hexagonal perovskite RbCoCl3 in P63/mmc / PBEsol+DMFT at 600 K, paramagnetic / largest instantaneous local moment along one axis by DMFT: 2.89 μB / paramagnet's largest lasting local moment along one axis by DMFT: 2.9 μB / gap of the paramagnet by DMFT: 4.1 eV
BaCdTl in No. 194 / r2SCAN meta-GGA / volume: 34 Å³/atom
CaIr2P2 in P3221 / HSE06 hybrid DFT / computed least direct gap: 0.73 eV
LiAuF6 in R-3 / r2SCAN+rVV10 / formation energy: -1.7 eV/atom
TlBa2Br5 in I4/mcm / r2SCAN+rVV10 / net magnetic moment: 0.0 μB/atom
YAcO2Cl2 in No. 26 / r2SCAN meta-GGA / net magnetic moment: 0.0 μB/atom
LiCd2InS4 in No. 8 / HSE06 hybrid DFT / volume: 24 Å³/atom
rubidium aluminate (RbAlO2) in No. 64 / r2SCAN meta-GGA / volume: 17 Å³/atom; vs observed: RbAlO2 (Fd-3m): volume = 15.47 Å³/atom (diffraction)
Na2P3 in No. 69 / r2SCAN+rVV10 / formation energy: -0.4 eV/atom
ZnIn2S4 in P63mc / GGA-PBE / formation energy: -0.6 eV/atom
iron phosphate (FePO4) in No. 63 / G0W0 from HSE06 / least direct gap within one spin by G0W0 from HSE06: 4.79 eV / splitting of the conduction edge between the spins by G0W0 from HSE06: 0.00 eV / band gap by G0W0 from HSE06: 4.79 eV / splitting of the valence edge between the spins by G0W0 from HSE06: 0.00 eV
potassium metagermanate (K2GeO3) in No. 36 / r2SCAN meta-GGA / density: 3.05 g/cm³ / energy above competing phases: 15 meV/atom / cohesive energy: 4.27 eV/atom; vs observed: K2GeO3 (phase not stated): density = 3.4 g/cm³ (294.65 K)